Computed values

Compound	Symmetry	System	Theory	Remark	Highest phonon wavenumber at q = 0 (without LO–TO splitting) [cm^-1]	lab value
perovskite KO3Ta	-	uniaxial [001] strain of -3%	DFT (PBEsol)	without LO-TO splitting	644	unstrained KO3Ta (Pm-3m): highest zone-centre phonon 546 cm⁻¹ (single crystal, 300 K, hyper-Raman scattering)
wurtzite InSb	P63mc	-	PET-OMAD-S (machine-learned potential)	without LO-TO splitting	174	InSb (zincblende, F-43m): highest zone-centre phonon 179.6 cm⁻¹ (300 K, polarized micro-Raman)
ilmenite-type GeMgO3	R-3, no. 148	-	PET-OMAD-S (machine-learned potential)	without LO-TO splitting	682	highest zone-centre phonon 719 cm⁻¹ (powder, 293 K, Raman spectroscopy)
cubic Rb2Te	-	-	DFT (PBEsol)	without LO-TO splitting	83	-
elpasolite Cs2F6InNa	-	-	PET-OMAD-S (machine-learned potential)	without LO-TO splitting	469	-
MgZnO2	R-3m	+1.6% uniaxial strain along [1-100]	DFT (PBEsol)	without LO-TO splitting	531	-
In3AlSb4	P-43m	-	DFT (PBEsol)	without LO-TO splitting	290	-
Ga2Y	P6/mmm, no. 191	-	PET-OMAD-S (machine-learned potential)	without LO-TO splitting	275	-
Cu2TaTi	Pmmm, no. 47	-	DFT (PBEsol)	without LO-TO splitting	269	-
MgZnSe2	P3m1	-	PBEsol+D3	without LO-TO splitting	308	-
TaV2 Laves phase	Fd-3m, no. 227	-	PET-MAD-S 1.6 (machine-learned potential)	without LO-TO splitting	322	-
Ga2NAs	P-4m2	-	PET-OMAD-S (machine-learned potential)	without LO-TO splitting	471	-